NbNaKCl2Br4 (space group Cm), 1/1 superlattice by DFT-PBEsol -> volume 28.3 Å³ per atom
InAgAuCu (space group Pmm2), 1/1 superlattice by vdW-DF2 (remark: doubtful: it includes the strain energy of another functional's geometry) -> formation energy 0.20 eV per atom
AuPtTaMg (space group P4mm), 1/1 superlattice by MACE-MPA-0 (machine-learned potential) -> bulk modulus 135 GPa
Sn2In2AuSb (space group P2/m), 1/1 superlattice by PET-OMat-S (machine-learned potential) -> formation energy -0.05 eV per atom
ordered Ti0.75Hf0.25 (space group P6_3/mmc) by AM05 -> density of states within about 0.4 eV of the Fermi level 1.281 states/eV per atom
NaSbSe2 (space group R-3m) by hybrid DFT (HSE06) -> theoretical band gap 1.17 eV [lab value: NaSbSe2 (Fm-3m): band gap 1.3 eV (298 K, approximate)]
TiHfGe (space group P4/nmm) by WC (remark: doubtful: it includes the strain energy of another functional's geometry) -> formation energy -0.74 eV per atom
SnAg2MgTe4 (space group P-42m) by DFT-PBEsol -> formation energy -0.25 eV per atom
NbTiC (space group P-3m1), 2/2 superlattice by DFT-PBEsol -> formation energy -0.61 eV per atom
Zr2CN (space group P4/mmm), 1/1 superlattice by hybrid DFT (HSE06) -> volume 12.4 Å³ per atom
ordered GaSb0.5As0.5 (space group P3m1), 1/1 superlattice by PBEsol+D3(BJ) -> density of states within about 0.4 eV of the Fermi level 0.059 states/eV per atom
In2SeSH2 (space group Pm), 2/2 superlattice by MS0 -> hole mass (harmonic mean over directions) 2.866 m_e
GaAuZr (space group P6_3/mmc) by LAK -> density of states within about 0.4 eV of the Fermi level 0.637 states/eV per atom
scheelite-type CaMoO4 (space group I41/a) by AM05 -> theoretical band gap 3.39 eV [lab value: band gap 4.76 eV (single crystal, optical absorption edge)]
Pt2RhRuFe2 (space group P4mm), 1/1 superlattice by DFT (LDA) (remark: not the ground state) -> net magnetic moment 0.65 μB per atom
Pd5Ni5Fe2 (space group Pmma), 2/2 superlattice by EAM (force field) -> volume 12.8 Å³ per atom
BiAl6SbTe4 (space group P4/mmm), 1/1 superlattice by DFT (r2SCAN) -> density 5.599 g/cm³, mean distance to the nearest neighbour 2.888 Å, lattice constant a 4.113 Å, lattice constant c 17.59 Å, mean distance from Bi to its 6 nearest neighbours 2.911 Å, mean distance from Sb to its 6 nearest neighbours 2.880 Å
ditungsten boride (W2B) (space group I4/mcm) by DFT (r2SCAN) -> density of states within about 0.4 eV of the Fermi level 0.503 states/eV per atom
AuAgTi6 (space group Pm-3), 1/1 superlattice by DFT-PBEsol -> formation energy -0.22 eV per atom
Al2CuRu2 (space group I4mm) by PET-OMat-S (machine-learned potential) -> formation energy -0.35 eV per atom
chalcopyrite magnesium silicon arsenide by DFT (LDA) -> mean electron effective mass 0.34 electron masses
Ti4GeB2P (space group P-6m2) by LAK -> density of states within about 0.4 eV of the Fermi level 0.409 states/eV per atom
MoIrCo2 (space group Ama2) by SevenNet-0 (machine-learned potential) -> bulk modulus 254 GPa
zirconium oxide (ZrO2) (space group Pnma) by DFT-PBEsol -> volume 14.2 Å³ per atom [lab value: ZrO2 (P21/c): volume 11.73 Å³/atom (298 K, diffraction)]